Calculated properties

compound, symmetry, system, functional, remark, electron affinity (EA) [eV], lab value
GaAlO3, "R-3, #148", "(0001)-oriented surface, 8.8 Å slab", PBE+D3(BJ), -, 3.08, -
anatase HfO2, -, "(110)-oriented surface, 5.6 Å slab", HSE06@PBE, -, 2.44, HfO2 (phase not stated): electron affinity = 2.7 eV
InAl2P3, "Imm2, #44", "(010)-oriented surface, 12.0 Å slab", DFT-PBE, -, 4.41, -
ScCu2InO4, P-3m1, "(11-20) surface, 8.1 Å film", DFT (LDA), -, 4.08, -
cubic CsO4Cl, -, "(001)-oriented surface, 12.1 Å slab", DFT-r2SCAN, -, 1.10, -
Cs2NaScF6, "Fm-3m, #225", "(110)-oriented surface, 12.1 Å slab", DFT-PBE, -, 0.99, -
ordered Hg0.5Zn0.5S, "R3m, #160", "(11-20)-oriented surface, 4.0 Å slab", DFT-r2SCAN, -, 3.91, -
wurtzite GaN, -, "(10-10)-oriented surface, 11.0 Å slab", PBE+D4, -, 4.01, "electron affinity = 4.06 eV ((10-10) face, scanning tunnelling spectroscopy in vacuum)"
TiSnS4, "Imma, #74", "(110)-oriented surface, 7.5 Å slab", DFT (LDA), -, 5.62, -
CsSbF6, "R-3, #148", "(11-20)-oriented surface, 3.8 Å slab", DFT-r2SCAN, doubtful, 3.31, -
Al2NP, "R3m, #160", "(11-20)-oriented surface, 6.9 Å slab", DFT-r2SCAN, -, 3.67, -
ordered Ge0.5Si0.5O2, "I41md, #109", "(110)-oriented surface, 8.7 Å slab", optB88-vdW, -, 5.94, -
Y2GeI2, "R-3m, #166", "isolated sheet, 2-layer", DFT (LDA), -, 4.67, -
LiH, Fm-3m, "(110) surface, 7.0 Å film", DFT-PBEsol, -, 1.37, -
B1 MgO, -, "(110)-oriented surface, 4.5 Å slab", PBE0@PBE, -, 2.53, MgO (Fm-3m): electron affinity = 0.85 eV
In2GaSb3, Imm2, "(010) surface, 20.3 Å film", DFT-r2SCAN, -, 4.16, -